Simulation summary

compound & space group & system & theory & remark & result & observed \\
\hline
NaCu7O4 & C2/m & +3% shear strain between [010] and [001] & GGA-PBE & doubtful & harmonic average of the effective mass of holes over crystal directions 0.831 m0 & - \\
Sr₂PbHfO₆ & No. 123 & at 8 GPa & MACE-MPA-0 (machine-learned potential) & - & volume per atom 14.1 A^3/atom & - \\
hcp Mo & - & - & r²SCAN & - & DOS within ~0.2 eV of E_F 1.176 states/eV per atom; average v_F 5.406 10⁵ m/s; E − E_fcc 15.57 meV per atom & - \\
ordered MoS₀.₅Se₁.₅ & No. 164 & under biaxial strain of +1.5% in the (0001) plane, other dimensions fixed & PBE+D3(BJ) & - & harmonic average of the effective mass of holes over crystal directions 0.845 m0; E_strained − E_unstrained 5.857 meV per atom; mean in-plane normal stress in the tension-positive convention 3.375 GPa & - \\
Bi2FeAlO6 & R3 & +2% biaxial strain in the (0001) plane & MACE-MPA-0 (machine-learned potential) & not the ground state & volume per atom 12.7 A^3/atom & - \\
IrAl₃ & No. 187 & - & GGA-PBEsol & - & crystallographic density D_x 7.469 g cm⁻³; nearest-neighbor distance averaged over all atoms 2.622 Å; lattice parameter a 2.887 Å; cell length c 8.414 Å; shortest distance between iridium and a neighbouring atom 2.558 Å & - \\
TiMoH & No. 8 & - & PBE+D2 & doubtful: it includes the strain energy of another functional's geometry & E_form -0.18 eV atom⁻¹ & - \\
WCO₄ & No. 216 & at 1.5 GPa & GGA-PBE & - & volume per atom 18.1 A^3/atom & - \\
WSSe & - & sheet & PET-OMAD-S (machine-learned potential) & without LO-TO splitting & maximum zone-center phonon frequency (no LO-TO splitting) 416 cm-1 & - \\
Be₁₂Co & No. 139 & - & GGA-PBE & - & crystallographic density D_x 2.652 g cm⁻³; nearest-neighbor distance averaged over all atoms 2.125 Å; lattice parameter a 7.153 Å; cell length c 4.089 Å; average nearest-neighbor distance at the 20-coordinate Co site 2.605 Å & density 2.493 g/cm³ (X-ray density), a = 7.237, c = 4.249 Å (ThMn12 type) \\
CaTiO₃ & No. 148 & - & GGA-PBEsol & - & volume per atom 12.0 A^3/atom & CaTiO3 (Pnma): volume 11.17 Å³/atom (298 K, diffraction) \\
B2 RbCl & - & uniaxially strained by +2.4% along [110] & RPBE & - & volume per atom 35.2 A^3/atom & unstrained RbCl (Fm-3m): volume 35.63 Å³/atom (diffraction) \\
Sb₂Se₂Te & No. 166 & - & MACE-MPA-0+D3(BJ) (machine-learned potential) & - & lowest optical-branch frequency at the BZ center (negative for an imaginary mode) 61.17 cm-1 & - \\
magnetite (Fe₃O₄) & No. 227 & - & optB86b-vdW & - & magnetic moment per atom 0.57 μ_B/atom & saturation moment per atom 0.586 μB (inverse spinel, low temperature) \\
CdSnO2 & P4/nmm & at 0.5 GPa & r2SCAN+D3(BJ) & - & relative volume change -1.236 % & - \\
TiZr₂O₆ & No. 71 & at 6 GPa & MACE-MPA-0 (machine-learned potential) & without LO-TO splitting & maximum zone-center phonon frequency (no LO-TO splitting) 651 cm-1 & - \\